## NbSiSb in P4/nmm, No. 129
DFT (r2SCAN) results
volume per atom: 18.3 Å³/atom

## rhombohedral lanthanum oxyfluoride
HSE06+D3 results
volume per atom: 15.5 Å³/atom
lab value: volume 15.96 Å³/atom (diffraction)

## TaB2C in Pmma, No. 51
DFT (r2SCAN) results
magnetic moment per atom: 0.00 Bohr magnetons per atom

## CsLiTl2Cl6 in P3m1
rev-vdW-DF2 results
volume per atom: 27.9 Å³/atom

## Rh4Pd2Hg7Pb5 in Cm, No. 8
r2SCAN+rVV10 results
shear elastic modulus: 31 GPa
Young's modulus of elasticity: 83 GPa

## PrPt2B2C in I4/mmm, No. 139
r2SCAN+rVV10 results
volume per atom: 13.3 Å³/atom

## Ba2BiAcO6 in Fm-3m
r2SCAN, harmonic results
r2SCAN frequency of the lowest optical mode at Γ (negative values denote imaginary frequencies): -156 cm^-1
r2SCAN frequency of the highest-lying Γ phonon before the LO-TO correction: 688 cm^-1
DFT (r2SCAN) frequency of the lowest-lying period-doubling lattice mode (imaginary taken as negative): -143 cm^-1
largest imaginary phonon frequency (r2SCAN, given as negative, 0 if none): -156 cm^-1
maximum phonon wavenumber at the r2SCAN level: 690 cm^-1
ω_tilt of the octahedra in r2SCAN (< 0 if imaginary): -156 cm^-1

## Na2NiTi5O12 in Pm, No. 6
r2SCAN+rVV10 results
volume per atom: 12.4 Å³/atom

## LiCo6Ge6 in P6/mmm, No. 191
DFT (PBE) results
formation energy from the elements: -0.25 eV per atom

## CsPuO4 in Pmmm, No. 47
DFT (r2SCAN) results
maximum local moment m_max: 1.09 Bohr magnetons
magnetic polarization J: 0.00 T
magnitude of the spin polarization at the Fermi level: 34 %
E(lowest non-FM order) − E(FM): -17 meV per magnetic atom

## NaBiF6 in R-3
DFT (PBE) results
mass density: 3.79 g/cc
ΔE vs. competing phases: -152 meV per atom
cohesion energy: 3.49 eV per atom

## LiZnSbO4 in Imma
hybrid DFT (HSE06) results
theoretical E_g (direct): 3.43 eV

## Cs2TeF6 in P-3m1, No. 164
DFT (r2SCAN) results
mass density: 4.64 g/cc
cohesion energy: 3.62 eV per atom

## Cs2Mo3As3 in P-6m2
r2SCAN+rVV10 results
formation energy from the elements: -0.44 eV per atom

## CrVMoO6 in Pmn21, No. 31, transition: Curie
r2SCAN+U fit to orders results
θ_CW (fit to energies of magnetic configurations): 215 K
spin-wave stiffness constant from a fit to the energies of magnetic configurations: 148 meV Å²

## Ni2O(SO4) in I41/amd, No. 141, transition: Néel
r2SCAN+U fit to orders results
θ_CW (fit to energies of magnetic configurations): 6 K